Within PBE, Pb substituting for Al in Cu2InAlO4 [P-3m1] (1 in 4) is found to have a unit-cell edge length a of 3.223 Å, a unit-cell edge length c of 11.59 Å, an average distance from the impurity site to the 6 nearest atoms of 2.329 Å and a relative change in volume per atom of 7.284 %.

I1 La1 O1 [P4/nmm] was studied in PBE+D3(BJ), where its unit-cell edge length a equals 4.138 Å, its unit-cell edge length c equals 8.985 Å, its theoretical density equals 6.082 g/cm³, its ⟨d_NN⟩ equals 2.747 Å and its La–neighbour distance averaged over the 4 closest atoms equals 2.388 Å. In the lab, it shows a = 4.144, c = 9.126 Å.

rock-salt MgS [Fm-3m] was studied in PBEsol, where its unit-cell edge length a equals 5.178 Å. In experiments on it, a = 5.203 Å (powder, X-ray diffraction).

Within PBEsol, Ta substituting for Zr in ZrGa3 [I4/mmm] (1 in 9) is found to have a unit-cell edge length a of 3.854 Å, a unit-cell edge length c of 9.014 Å, an average distance from the impurity site to the 12 nearest atoms of 2.865 Å and a relative change in volume per atom of -0.999 %.

As_Te in Sb1 Sc1 Se2 Te1 [R3m] (1 out of 7) was studied in PBE+D3(BJ), where its unit-cell edge length a equals 3.950 Å, its unit-cell edge length c equals 28.53 Å, its average distance from the impurity site to the 3 nearest atoms equals 2.634 Å and its relative change in volume per atom equals -2.001 %.

Within PBEsol, Al_Cd in wurtzite CdO [P63mc] (1-in-18 doping, with -1% equibiaxial strain parallel to (0001)) is found to have a unit-cell edge length a of 3.601 Å, a unit-cell edge length c of 5.670 Å, an average distance from the impurity site to the 4 nearest atoms of 1.810 Å and a relative change in volume per atom of -1.923 %.

SnGe [Pmma] was studied in PBEsol, where its unit-cell edge length a equals 4.304 Å, its b equals 4.321 Å, its unit-cell edge length c equals 6.145 Å, its theoretical density equals 5.561 g/cm³, its ⟨d_NN⟩ equals 2.591 Å and its minimum pair distance r_min (H atoms omitted) equals 2.536 Å.

As substituting for S in Al4Se3S [P3m1] (11.1% As) was studied in PBE+D3(BJ), where its unit-cell edge length a equals 3.701 Å, its unit-cell edge length c equals 16.03 Å, its average distance from the impurity site to the 3 nearest atoms equals 2.427 Å and its relative change in volume per atom equals -0.012 %.

Se_B in B1 Hf1 N1 Ti1 [R3m] (with 25% selenium) was studied in PBE, where its unit-cell edge length a equals 3.290 Å, its unit-cell edge length c equals 15.98 Å, its average distance from the impurity site to the 6 nearest atoms equals 2.487 Å and its relative change in volume per atom equals 6.597 %.

As3 Cl3 Mn2 P2 [P31m] was studied in rev-vdW-DF2, where its unit-cell edge length a equals 6.635 Å, its unit-cell edge length c equals 5.533 Å, its theoretical density equals 3.959 g/cm³, its ⟨d_NN⟩ equals 2.420 Å and its Cl–neighbour distance averaged over the 2 closest atoms equals 2.441 Å.

Mo1 W1 [P4/mmm] was studied in PBE, where its unit-cell edge length a equals 3.173 Å, its unit-cell edge length c equals 9.526 Å, its theoretical density equals 14.53 g/cm³, its ⟨d_NN⟩ equals 2.746 Å and its shortest interatomic distance d_min equals 2.743 Å.

Within PBEsol, Sn substituting for Ti (next to 6 N) in Ti2Nb2CN3 [Pmmm] (1 in 8) is found to have a unit-cell edge length a of 3.083 Å, a b of 4.338 Å, a unit-cell edge length c of 6.194 Å, an average distance from the impurity site to the 6 nearest atoms of 2.194 Å and a relative change in volume per atom of 2.410 %.